[ωB97M-V//ωB97X-D3(BJ)] gaseous SiF(SH), name: fluoro(sulfanyl)silicon: ground-state spin multiplicity = 1
[HSE06 on r²SCAN geometries] a-In–Ga–Zn–O with cation ratio In:Ga:Zn = 5:1:6, In atom (bonded to 5 O; to 6 O without the defect; 3.32 Å from the defect) at interstitial H (charge -1; as H on metal; nearest metals In at 1.8 Å, Zn at 2.2 Å, Zn at 2.5 Å, Zn at 3.2 Å and In at 3.3 Å) (remark: such values missed their lab check, which had only other elements; a learned potential made the glass; usually not the lowest form at this charge): quadrupole coupling C_Q of ¹¹⁵In = 331 MHz
[rev-vdW-DF2//r²SCAN+rVV10] HCHO adsorbed on silanol-terminated α-cristobalite SiO2(101), 4.9 single (non-geminal) silanols per nm², molecular adsorption, coverage 0.61 nm⁻² (remark: the same calculation in r2SCAN+rVV10 missed its lab check; at best metastable, as a reacted form is lower in r2SCAN+rVV10): adsorption energy (negative if bound) = -0.52 eV
[B2GP-PLYP-D3(BJ)//ωB97X-D3(BJ)] gas-phase negative ion formation via e⁻ + TaCl5(AsH3) → TaCl4(AsH3) + Cl⁻ (remark: not checked against measurements): thermochemical threshold energy at 0 K = 0.27 eV
[r²SCAN-D4/SMD//B3LYP-D4] aqueous-phase silicon–nitrogen bond scission by F⁻ in silicon oxynitride modeled as the Si(OSiH3)(NH2)2-NHSiH3 cluster, associative pathway, 3 additional explicit waters, etchant concentration 1 mol/L (remark: this method missed its lab check; in ωB97M-V/SMD it lies below a neighboring minimum, so is no barrier from that side): Gibbs energy of the second transition state relative to the separated reactants (H transfer, 25 °C) = 51.3 kJ/mol
[LAK on r²SCAN geometries] amorphous In-Ga-Zn oxide (In:Ga:Zn = 3:1:2), H atom (neighbours Zn at 1.73 Å (which has 4 O), In at 1.87 Å (5 O); nearest O at 2.36 and 2.39 Å) at interstitial H (charge 0; as H on metal; nearest metals Zn at 1.7 Å, In at 1.9 Å, In at 2.8 Å, Zn at 2.9 Å and Zn at 3.0 Å) (remark: a learned potential made the glass; the structure isn't a minimum in HSE06; this form is never the stable one in HSE06): isotropic ¹H hyperfine coupling = 341 MHz, principal ¹H hyperfine value (smallest in size) = 339 MHz, principal ¹H hyperfine value (middle in size) = 341 MHz, principal ¹H hyperfine value (largest in size) = 344 MHz
[rev-vdW-DF2] iridium monosilicide (IrSi) (space group Pnma, orthorhombic), (201) surface plane, outer planes as cut: Si/Si/Ir/IrSi at depths of 0.0/0.4/0.7/0.9 Å, axes: 5.6 × 3.3 × 6.3 Å (remark: not checked against measurements): work function = 4.91 eV; vs expt.: IrSi (Pnma): work function 5.08 eV (photoemission in UHV)
[r²SCAN+rVV10] Ruddlesden-Popper Sr3Ti2O7 with 1 K for Sr and 1 Ta for Ti in 2 formula units, lowest arrangement found, stress-free, space group Amm2, the ideal Ruddlesden-Popper cell's axes a ≤ b (remark: not checked against measurements; the cell is polar, so this may be a frozen ferroelectric's response; includes local shifts around the defects): ionic polarization from formal charges = 3.2 μC/cm²
[r²SCAN-D4//ωB97X-D3(BJ)] the gas-phase dissociative electron attachment e⁻ + AsOF2 → AsF2 + O⁻ (remark: not checked against measurements): thermochemical threshold energy at 0 K = 2.12 eV
[ωB97M-V//ωB97X-D3(BJ)] gas-phase dissociation TiCl(OMe)2⁻ → TiCl(OMe) + OCH3⁻ (remark: not checked against measurements; a ground state's spin is unsure): dissociation energy at 0 K = 3.66 eV
[r²SCAN] a-In–Ga–Zn–O with cation ratio In:Ga:Zn = 4:2:3, In atom (bonded to 5 O; 3.13 Å from the defect) at an O vacancy holding one H (charge -1; as H on metal; the missing O was bonded to 2 In and 1 Ga; nearest metals In at 1.9 Å, In at 2.1 Å, Ga at 2.9 Å, In at 3.1 Å and Ga at 3.2 Å) (remark: not checked against measurements; a learned potential made the glass; it may ionize in a larger cell; metals trap two of the electrons, and in HSE06 such forms are almost never as stable as charge +1; includes a lasting rearrangement of the glass; without the cell's charged background, about 0.2 eV higher per unit of positive charge; with the core hole its sign may differ): initial-state In 1s binding-energy shift (relative to its element's mean in the defect-free film) = 0.13 eV, initial-state In 1s binding-energy shift (relative to the same atom without the defect) = -0.04 eV
[LDA] SrTiO3 perovskite with 1 Ca on Ti sites and 1 oxygen vacancy per 4 f.u., most stable configuration found, fully relaxed, monoclinic Cm, pseudocubic a ≤ b ≤ c (remark: the same calculation in PBEsol on the r2SCAN+rVV10 structure missed its lab check; the perovskite cell is partly reconstructed): optical permittivity along a = 4.88, optical permittivity along b = 4.83, optical permittivity along c = 4.62
[ωB97M-V//ωB97X-D3(BJ)] gas-phase dissociative ionization e⁻ + SiH2(SiMe3) → SiH(SiMe3)⁺ + H + 2 e⁻ (remark: not checked against measurements): thermochemical threshold energy at 0 K = 10.43 eV
[PBEsol + transition-state theory with r²SCAN vibrations] rhodium silicide (RhSi) (space group Pnma, orthorhombic), Rh-rich by 0.2 at.% (remark: the same calculation in r2SCAN missed its lab check on diffusion in compounds; a lower path may exist): Arrhenius activation energy at 300 °C of the net-transport (not tracer) diffusivity of Rh (along b) = 1.10 eV, log10 of the net-transport (not tracer) diffusivity of Rh in cm²/s at 100 °C (along b) = -22.0, log10 of the net-transport (not tracer) diffusivity of Rh in cm²/s at 300 °C (along b) = -16.8, log10 of the net-transport (not tracer) diffusivity of Rh in cm²/s at 400 °C (along b) = -15.4
[HSE06] amorphous In-Ga-Zn oxide (In:Ga:Zn = 2:3:1) (remark: a learned potential made the glass; this method's gaps are too narrow, to judge by measurements; larger cells give narrower gaps): theoretical gap with tail states = 2.67 eV
[PBEsol on rescaled r²SCAN geometries] tungsten disilicide (WSi2) (space group I4/mmm, tetragonal), free-standing (101) nanofilm (thickness 2.97 nm), 30 atomic layers thick, Si surface and W subsurface layers on each side, 0.99 Å apart before relaxation (remark: this method missed its lab check on elements' work functions): work function = 5.10 eV
[ωB97M-V/C-PCM//B3LYP-D4] breaking of the Si-O bond in a cluster model of SiGe oxide, SiF3-OGe(OH)3, on reaction with HF in the aqueous phase, 3 additional explicit H₂O, etchant at 1 mol L⁻¹, alternative pathway (associative) rather than the lowest found (remark: this method missed its lab check; the vibrations don't confirm a saddle): Gibbs energy barrier at 25 °C (largest rise from the reactants or any minimum reached first) = 42.5 kJ/mol
[transition-state theory on rev-vdW-DF2//r²SCAN+rVV10] 4H-SiC(0001), with one OH on each top Si atom, reaction O-H* + Ru(tmm)(CO)3 → O-Ru(CO)3(tmm·H)* (Ru(tmm)(CO)3 = tricarbonyl(trimethylenemethane)ruthenium), 0.98 nm² cell, gas at 10 Pa (remark: this method missed its lab check on sticking probabilities; on the hexagonally stacked one of this polytype's two terraces; the product can fall back, so it assumes a further step that takes 1 s; with estimated vibrations): log10 of the net rate per site in s⁻¹, ignoring competing reactions (150 °C) = -22.8, log10 of the net rate per site in s⁻¹, ignoring competing reactions (250 °C) = -20.9, log10 of the net rate per site in s⁻¹, ignoring competing reactions (350 °C) = -19.6, log10 of the net rate per site in s⁻¹, ignoring competing reactions (450 °C) = -18.6
[optB88-vdW//rev-vdW-DF2] the reaction BBB* → B2* + B* on Al/Ni-terminated NiAl(110) (remark: not checked against measurements; the surface itself rearranges): reaction energy (each species adsorbed separately) = 0.07 eV
[ωB97M-V//ωB97X-D3(BJ)] gaseous WF6(NHMe2), name: (dimethylamine)hexafluorotungsten: W 5d share of the extra electron's orbital in the fragmented anion = 65 %, F 2p share of the extra electron's orbital in the fragmented anion = 28 %, share of the extra electron's orbital in the fragmented anion that lies outside the free atoms' occupied shells = 7 %, root-mean-square radius of the extra electron's orbital in the fragmented anion = 1.4 Å
[B2GP-PLYP-D3(BJ)//ωB97X-D3(BJ)] gas-phase dissociative electron attachment e⁻ + SnMe2F → SnMe2⁻ + F (remark: not checked against measurements): thermochemical threshold energy at 0 K = 3.27 eV
[PBEsol ΔSCF on r²SCAN+rVV10 geometries] pristine surface of amorphous InGaZnO4, Cl atom (bonded to Ta, and to Ga of the surface) of intact adsorbed TaCl5, adsorbate coverage of 0.86 per nm² (remark: not checked against measurements; one small patch, and a learned potential made the glass; partly dissociated, with a bond stretched by over 18%; a bond of the surface opens): core-level Cl 2p3/2 binding-energy shift (relative to Cl bonded to Ta in gaseous TaCl5, 2.32 Å from its heavy neighbour) = -0.20 eV
[rev-vdW-DF2//r²SCAN+rVV10] NF3 on pristine rutile-type TiO2(110), molecular adsorption, coverage 0.87 nm⁻² (remark: not checked against measurements; depends on the slab's thickness): adsorption energy (negative if bound) = -0.33 eV
[LAK on r²SCAN geometries] a-In–Ga–Zn–O with cation ratio In:Ga:Zn = 2:1:2, Ga atom (neighbours O at 1.84, 1.91, 2.07 and 2.15 Å; H at 1.68 Å; nearest metal Zn at 2.94 Å; 1.68 Å from the defect) at an O vacancy holding one H (charge -1; as H on metal; the missing O was bonded to 1 In, 1 Ga and 1 Zn; nearest metals Ga at 1.9 Å, Zn at 1.9 Å, In at 2.2 Å, In at 3.5 Å and Ga at 3.5 Å) (remark: such values missed their lab check; a learned potential made the glass; it may ionize in a larger cell; metals trap two of the electrons, and in HSE06 such forms are almost never as stable as charge +1): quadrupole coupling C_Q of ⁷¹Ga = -17.8 MHz, field-gradient asymmetry η = 0.78
[ωB97M-V//ωB97X-D3(BJ)] reactant complex of the gas-phase abstraction Pt(MeCp)(CH3)3 + OH → Pt(MeCp)(CH2)(CH3)2 + H2O, doublet state (remark: not checked against measurements): enthalpy at 298 K relative to the separated reactants = -17.4 kJ/mol
[HSE06] silicon (Si), Zn(Si)-O(i) complex, global-minimum configuration found for each charge state (remark: a charge isn't stable at this strain): transition level above the valence band top at a hydrostatic volume change of -1.5% (0/-1) = 1.032 eV, transition level above the valence band top at -2% biaxial strain in the (001) plane in the most favourable orientation (0/-1) = 1.147 eV, transition level above the valence band top at -1% strain under uniaxial stress along [110] in the most favourable orientation (0/-1) = 1.055 eV
[one-shot HSE06 on r²SCAN+rVV10 orbitals and geometries] substrate-free ZrO2 film 6 cation layers thick, cut parallel to the (010) plane of the antipolar Pbca crystal, clean surfaces, biaxial strain ε = +3%, indices of the 10.1 × 5.3 × 5.1 Å bulk cell (remark: not checked against measurements; it may have no barrier to the lower form; only metastable; the k-mesh can miss a band edge): electron affinity (from the bulk band edge, mean of both faces) = 3.61 eV
[r²SCAN+rVV10] clean NiSi(010) surface (indexed in Pnma with b as the shortest axis), C atom (bonded to 2 H, C and S) of intact adsorbed EtSH, adsorbate coverage of 0.89 per nm² (remark: the thin slab distorts; the surface is metastable, as it has a lower form; at best metastable, as a reacted form is lower): bond length C-H = 1.09 Å, bond length C-C = 1.51 Å, bond length C-S = 1.83 Å, height above the adsorbate-free surface's top heavy atom = 3.5 Å
[LAK on r²SCAN geometries] a-In–Ga–Zn–O with cation ratio In:Ga:Zn = 1:3:2, O atom (bonded to 1 In, 1 Ga and 2 Zn; 2.62 Å from the defect) at interstitial H (charge +1; as a hydroxyl; nearest metals Ga at 2.4 Å, Zn at 2.6 Å, In at 2.6 Å, Ga at 2.7 Å and Zn at 2.9 Å) (remark: such values missed their lab check; a learned potential made the glass): quadrupole coupling C_Q of ¹⁷O = -2.55 MHz
[r²SCAN+rVV10//rev-vdW-DF2] the reaction CH2CHO* → CH2CO* + H* on Ru(0001) (remark: not checked against measurements): reaction energy (each species adsorbed separately) = -0.32 eV
[GGA-PBEsol] TiO2:In,W (rutile, 2 In_Ti + 1 W_Ti in 8 f.u.), lowest-energy config. found, stress = 0, s.g. Imm2, ideal-rutile axes a ≤ b (remark: the same calculation in PBEsol on the r2SCAN+rVV10 structure missed its lab check): optical permittivity along a = 5.81, optical permittivity along b = 5.81, optical permittivity along c = 6.55
[PBE0-D3(BJ)/SMD//B3LYP-D4] SiH(SiH3)2–Cl + HF reaction in water (Si–Cl cleavage, cluster model of Si following a halogen etch), associative pathway, 3 additional explicit waters, etchant concentration 1 mol/L (remark: this method missed its lab check): Gibbs energy of the reactant complex relative to the separated reactants (25 °C) = 29.5 kJ/mol, Gibbs energy of the first transition state relative to the separated reactants (Si-F forms and 2 H transfers, 25 °C) = 37.0 kJ/mol, Gibbs energy of the intermediate relative to the separated reactants (adduct, 25 °C) = 8.7 kJ/mol, Gibbs energy of the product complex relative to the separated reactants (25 °C) = -3.1 kJ/mol